Simulation summary

When Mg4NiBi2 [I4/mcm] is calculated with r2SCAN, the mean atoms-in-molecules (AIM) charge on Mg is 1.50 e, the mean atoms-in-molecules (AIM) charge on Ni is -2.62 e and the mean atoms-in-molecules (AIM) charge on Bi is -1.68 e.

We ran r2SCAN on K₃NpO₄(OH)₂ [Pccn] and found that its energy separation between the two highest valence bands is 0.00 eV.

When LaMg3As3 [P63/mmc] is calculated with r2SCAN+rVV10, the number of electrons in occupied 5d states per La atom is 2.0, the number of electrons in occupied 4f states per La atom is 0.2, the VBM-referenced center of mass of the occupied La 4f partial DOS is -1.15 eV, the number of electrons in occupied 4s states per As atom is 1.7, the VBM-referenced center of mass of the occupied As 4s partial DOS is -9.84 eV and the number of electrons in occupied 4p states per As atom is 4.7.

Experiment gives C10H10Br8N2Sn (P-1) a volume of 16.66 Å³/atom (293 K, diffraction). We ran r2SCAN+rVV10 on C₁₀H₁₀Br₈N₂Sn [P1̄] and found that its V/N is 15.9 Å^3/atom.

We ran r2SCAN+rVV10 shifted to the HSE06 gap on C9H11AlO2S [P-1] and found that its static refractive index n(0) is 1.71, its optical permittivity ε_opt is 2.94, its real part of the complex refractive index at 589 nm is 1.75, its long-wavelength birefringence is 0.197, its birefringence (λ = 589 nm) is 0.217 and its Abbe no. is 29.

When Tl3PaSn2S6 [C2/m] is calculated with r2SCAN+rVV10, the electron effective mass along a direction 3° from [101] is 9.5 m_e, the electron effective mass along a direction 6° from [101̄] is 23 m_e and the electron effective mass along b is 24 m_e.

When BiRhF₆ [R3̄] is calculated with r2SCAN shifted to the HSE06 gap, the static refractive index n(0) is 1.75, the optical permittivity ε_opt is 3.06, the real part of the complex refractive index at 589 nm is 1.78, the long-wavelength birefringence is 0.035, the birefringence (λ = 589 nm) is 0.040 and the Abbe no. is 29.

When barium pyrosulfate (BaS₂O₇) [P1̄] is calculated with r2SCAN, the hole effective mass along [100] is 1.5 m_e and the hole effective mass at 34° from the c axis is 33 m_e.